At the r2SCAN+rVV10 level, triclinic C₁₀H₆BrNO₂ [P1̄, No. 2] shows a volume of 11 Å³/atom. Experimentally, C10H6BrNO2 (P-1) has a volume of 11.86 Å³/atom (122 K, diffraction). At the r2SCAN+rVV10 level, rhombohedral La₈SbP₃Te₄ [R3̄m, No. 166] shows a volume of 32 Å³/atom. At the r2SCAN level, Ba5Ga5Pb [P-6m2] shows a volume of 31 Å³/atom. At the r2SCAN level, Cr3Al8 [C2/m] shows a volume of 15 Å³/atom. At the r2SCAN+U level, monoclinic NiIr₃O₆ [P2/m, No. 10] shows a volume of 11 Å³/atom. According to r2SCAN, Ra2MgPtO6 [Fm-3m] has a volume of 14 Å³/atom. According to r2SCAN, rhombohedral Rh₃PdIn₄ [R3̄m, No. 166] has a volume of 17 Å³/atom. At the r2SCAN level, MnRh2Zn [P4/mmm] shows a volume of 14 Å³/atom. According to r2SCAN, tetragonal Ni₂AuGa [P4/mmm, No. 123] has a volume of 13 Å³/atom. At the r2SCAN level, orthorhombic CsBeF₃ [Pnma, No. 62] shows a volume of 18 Å³/atom. Experimentally, it has a volume of 18.54 Å³/atom (diffraction). According to r2SCAN, orthorhombic CsBa(BH₄)₃ [P2₁2₁2, No. 18] has a volume of 12 Å³/atom. At the r2SCAN level, tetragonal HfRu₄Zn₂Ge [P4/mmm, No. 123] shows a volume of 14 Å³/atom. At the r2SCAN level, rhombohedral Y₃Pt₄Ge₁₃ [R3c, No. 161] shows a volume of 19 Å³/atom. According to r2SCAN, Mg2Cu6As5 [I4/mmm] has a volume of 16 Å³/atom. At the r2SCAN+rVV10 level, monoclinic C₁₁H₁₃BrN₂O₂ [P2₁, No. 4] shows a volume of 10 Å³/atom. At the r2SCAN level, HgPdTeO6 [P-31c] shows a volume of 13 Å³/atom. At the r2SCAN level, monoclinic ZrFeZn₁₁ [C2/m, No. 12] shows a volume of 14 Å³/atom. According to r2SCAN+rVV10, C32H16GeI4N8 [P-1] has a volume of 12 Å³/atom. At the r2SCAN+U level, rhombohedral Mn₂FeTi₃(PO₄)₆ [R3, No. 146] shows a volume of 12 Å³/atom. According to r2SCAN+rVV10, monoclinic C₁₁H₉BrO₄ [P2₁, No. 4] has a volume of 10 Å³/atom. According to r2SCAN, VRh6Ga [P4/mmm] has a volume of 14 Å³/atom. At the r2SCAN+rVV10 level, C2H4N8O6 [P-1] shows a volume of 10 Å³/atom. When C2H4N8O6 (P-1) is measured, the volume is 10.76 Å³/atom (100 K, diffraction). According to r2SCAN, orthorhombic MgAg₃Au₂ [Cmmm, No. 65] has a volume of 17 Å³/atom. According to r2SCAN, orthorhombic CuPtO₂ [Pmmm, No. 47] has a volume of 12 Å³/atom.